r2SCAN shifted to the HSE06 gap run on lithium gallium disulfide in Pna2_1 finished: refractive index extrapolated to infinite wavelength = 2.15, high-frequency relative permittivity = 4.62, real part of the complex refractive index at 589 nm = 2.22, birefringence in the long-wavelength limit = 0.016, Δn at 589 nm = 0.020, Vd = 21
r2SCAN shifted to the HSE06 gap run on TiCdNa2F8 in Cmmm finished: refractive index extrapolated to infinite wavelength = 1.49, high-frequency relative permittivity = 2.22, real part of the complex refractive index at 589 nm = 1.50, birefringence in the long-wavelength limit = 0.050, Δn at 589 nm = 0.053, Vd = 49
r2SCAN+rVV10 shifted to the HSE06 gap run on MgCe2Cs2Se6 in C2/m finished: refractive index extrapolated to infinite wavelength = 2.38, high-frequency relative permittivity = 5.68, real part of the complex refractive index at 589 nm = 2.92, birefringence in the long-wavelength limit = 0.258, Δn at 589 nm = 0.683, absorption threshold for vertical transitions at α = 1 μm⁻¹ = 2.17 eV
r2SCAN+rVV10 shifted to the HSE06 gap run on hexagonal gallium monosulfide finished: refractive index extrapolated to infinite wavelength = 2.49, high-frequency relative permittivity = 6.21, real part of the complex refractive index at 589 nm = 2.63, birefringence in the long-wavelength limit = 0.048, Δn at 589 nm = 0.021, absorption threshold for vertical transitions at α = 1 μm⁻¹ = 2.91 eV [observed: refractive index 2.715 (at 633 nm), electronic permittivity 7.2 (in the basal plane, at 295 K, by far-infrared transmission, on a single crystal)]
r2SCAN+U shifted to the HSE06 gap run on MnRbCs2F6 in I4/m finished: refractive index extrapolated to infinite wavelength = 1.51, high-frequency relative permittivity = 2.27, real part of the complex refractive index at 589 nm = 1.52, birefringence in the long-wavelength limit = 0.041, Δn at 589 nm = 0.044, Vd = 70
r2SCAN+rVV10 shifted to the HSE06 gap run on C12H14N2O7S in P-1 finished: refractive index extrapolated to infinite wavelength = 1.76, high-frequency relative permittivity = 3.10, real part of the complex refractive index at 589 nm = 1.81, birefringence in the long-wavelength limit = 0.395, Δn at 589 nm = 0.458, Vd = 18
r2SCAN+rVV10 shifted to the HSE06 gap run on WSe2 in P-6m2 finished: refractive index extrapolated to infinite wavelength = 3.42, high-frequency relative permittivity = 11.7, real part of the complex refractive index at 589 nm = 4.19, birefringence in the long-wavelength limit = 0.683, Δn at 589 nm = 1.428, absorption threshold for vertical transitions at α = 1 μm⁻¹ = 1.99 eV [observed: WSe2 (P63/mmc): refractive index 4.5 (at 589 nm, only one index listed); WSe2 (layered, uniaxial, P63/mmc): size of the birefringence 1.34 (at 1550 nm, optically negative, spectroscopic ellipsometry)]
r2SCAN shifted to the HSE06 gap run on Na3In(PO4)2 in P21/c finished: refractive index extrapolated to infinite wavelength = 1.61, high-frequency relative permittivity = 2.60, real part of the complex refractive index at 589 nm = 1.63, birefringence in the long-wavelength limit = 0.010, Δn at 589 nm = 0.011, Vd = 67
r2SCAN shifted to the HSE06 gap run on AgCoK2H6 in P-3m1 finished: refractive index extrapolated to infinite wavelength = 1.87, high-frequency relative permittivity = 3.51, real part of the complex refractive index at 589 nm = 1.95, birefringence in the long-wavelength limit = 0.305, Δn at 589 nm = 0.390, Vd = 15
r2SCAN shifted to the HSE06 gap run on barium bromide phosphate in P6_3/m finished: refractive index extrapolated to infinite wavelength = 1.72, high-frequency relative permittivity = 2.97, real part of the complex refractive index at 589 nm = 1.74, birefringence in the long-wavelength limit = 0.008, Δn at 589 nm = 0.008, Vd = 59
r2SCAN+rVV10 shifted to the HSE06 gap run on tantalum dioxide bromide in Cmcm finished: refractive index extrapolated to infinite wavelength = 2.22, high-frequency relative permittivity = 4.95, real part of the complex refractive index at 589 nm = 2.32, birefringence in the long-wavelength limit = 0.112, Δn at 589 nm = 0.144, Vd = 15
r2SCAN shifted to the HSE06 gap run on AgVF6 in C2/m finished: refractive index extrapolated to infinite wavelength = 1.99, high-frequency relative permittivity = 3.95, real part of the complex refractive index at 589 nm = 2.53, birefringence in the long-wavelength limit = 0.130, Δn at 589 nm = 0.325, absorption threshold for vertical transitions at α = 1 μm⁻¹ = 2.19 eV